Simulation summary

In4NSb3 (space group P3m1) by vdW-DF => calculated E_g 0.00 eV
CoNiCuAl2 (space group P3m1) by PET-OMat-S (machine-learned potential) => modulus of rigidity (Hill average) 54.87 GPa, Hill Young's modulus E_H 145.1 GPa, elastic stiffness c11 218.2 GPa, elastic stiffness c12 110.7 GPa, elastic stiffness c13 75.27 GPa, elastic stiffness c33 265.2 GPa
CoSr₂I₆ (space group C2/m) by r2SCAN+rVV10 => lowest q = 0 optical phonon frequency ν_opt (minus sign if imaginary) -66.53 cm⁻¹
KTlTeSe₄ (space group Cm) by r2SCAN+SOC (remark: doubtful: it includes the strain energy of another functional's geometry) => formation energy per atom -0.46 eV/atom
CdInAlTe₄ (space group I-4), on the lattice of ZnInAlTe4 by PET-MAD-S 1.6 (machine-learned potential) (remark: without LO-TO splitting) => top zone-centre optical mode 322 cm⁻¹
RbY₂TlSe₄ (space group P-6m2) by DFT-PBEsol => mean atomic volume 28.7 A^3/atom
Ba₂Ga₃Si (space group P6/mmm), -1% biaxial strain in the (11-20) plane by HISS => calculated E_g 0.00 eV
SrRhGeSi₂ (space group I4mm) by LDA+SOC => mean atomic volume 18.1 A^3/atom
PbVO₂H (space group P4/mmm), on the lattice of BaVO2H by r2SCAN+SOC => N(E) within ~0.2 eV of E_F 0.395 states/eV per atom, highest spin moment of any atom 1.803 μB, maximum absolute site-resolved orbital moment m_orb 0.007 μB
In₂GaAlP₄ (space group P3m1), at 2 GPa by PBEsol+SOC => lowest q = 0 optical phonon frequency ν_opt (minus sign if imaginary) 43.86 cm⁻¹
CsRbK₂CuAs₂ (space group R3m) by MACE-MPA-0 (machine-learned potential) => bulk elastic modulus 15 GPa
Heusler NbCo₂Al by TM => N(E) within ~0.2 eV of E_F 0.243 states/eV per atom, average band velocity magnitude at E_F 3.945 10⁵ m/s, DOS spin polarization near E_F 99.57 %, highest spin moment of any atom 1.063 μB; vs lab value: ordered moment = 0.67 μB (for Co)
TiMo₂V (space group F-43m) by MACE-MPA-0 (machine-learned potential) => mean atomic volume 15.3 A^3/atom
Ta₃W₂Mo (space group Cmmm) by PET-OMat-S (machine-learned potential) => modulus of rigidity (Hill average) 76.45 GPa, Hill Young's modulus E_H 206.7 GPa, highest zone-center phonon frequency of the computed cell 216.9 cm⁻¹, ΔE_mix vs. Cmmm W₅Mo and Cmmm Ta₅Mo -102.2 meV atom⁻¹, ν_VRH 0.352, polycrystalline longitudinal elastic wave velocity v_l 4.518 km s⁻¹
MgCd₄SSe₄ (space group Imm2) by r2SCAN+D4 => average high-frequency dielectric constant 5.815, polarization-averaged long-wavelength refractive index 2.412
V₂CGe (space group R3m) by DFT-HSE06 => N(E) within ~0.2 eV of E_F 0.452 states/eV per atom, average band velocity magnitude at E_F 3.117 10⁵ m/s
Hf₂MnRh (space group P4/mmm) by RPA@r2SCAN => formation energy per atom -0.60 eV/atom
ordered Si₀.₅Ge₀.₅ (space group P3m1), +4.5% biaxial strain in the (0001) plane by DFT-PBEsol => mean atomic volume 23.0 A^3/atom
Sn₂PbSi₅ (space group P-42m) by TPSS => mean atomic volume 26.3 A^3/atom
Ti₂MoZr₆N₃ (space group C2/m), -3% uniaxial strain along [010], other dimensions held by DFT-PBEsol => N(E) within ~0.4 eV of E_F 0.721 states/eV per atom, strain energy 9.353 meV atom⁻¹, longitudinal stress in uniaxial tension (+) or compression (−) -6.185 GPa
Ba₂Sr₂Ag (space group P4/mmm), on the lattice of Ba2Sr2Cu by DFT-PBEsol => ρλ along the c-axis 27.69 10⁻¹⁶ Ω m²
In₂Bi₂Se₅ (space group P-3m1), -4.5% biaxial strain in the (0001) plane by SevenNet-0+D3(BJ) (machine-learned potential) => mean atomic volume 25.9 A^3/atom
LiHTe (space group Ama2) by DFT-HSE06 => lowest q = 0 optical phonon frequency ν_opt (minus sign if imaginary) 57.08 cm⁻¹
GeSi₅ (space group Imm2), -1.5% uniaxial strain along [010] by DFT-r2SCAN => strain energy 2.524 meV atom⁻¹, longitudinal stress in uniaxial tension (+) or compression (−) -2.613 GPa
InGaS₃ (space group Cmc2₁), -1% uniaxial strain along [100] by PBE0-1/3 => calculated E_g 4.10 eV; vs lab value: unstrained InGaS3 (P61): band gap = 2.73 eV (imaging spectroscopic ellipsometry)
Mn₂NiSi (space group P4/mmm) by optB86b-vdW => N(E) within ~0.2 eV of E_F 0.924 states/eV per atom, average band velocity magnitude at E_F 2.268 10⁵ m/s, DOS spin polarization near E_F 2.21 %, highest spin moment of any atom 1.810 μB
Al₃AsSb₂ (space group Imm2), at 6 GPa by DFT-PBEsol (remark: without LO-TO splitting) => top zone-centre optical mode 384 cm⁻¹
ZrFe₄Pd (space group F-43m) by EAM (force field) => lowest q = 0 optical phonon frequency ν_opt (minus sign if imaginary) 137.5 cm⁻¹
Ag₃AsO₄ (space group P-43n) by DFT (LDA) => mean atomic volume 13.5 A^3/atom; vs lab value: volume = 14.31 Å³/atom (diffraction)
In₄Al₂AsSb₅ (space group P3m1) by DFT-HSE06 => calculated lowest direct bandgap 0.296 eV, hole effective mass (harmonic mean over directions) 0.104 mₑ
ordered CdSe₀.₄Te₀.₆ (space group R3m) by LAK (remark: doubtful: it includes the strain energy of another functional's geometry) => formation energy per atom -0.68 eV/atom
Na2Al2S3Te (space group C2) by DFT (LDA) (remark: doubtful) => hole effective mass (harmonic mean over directions) 0.648 mₑ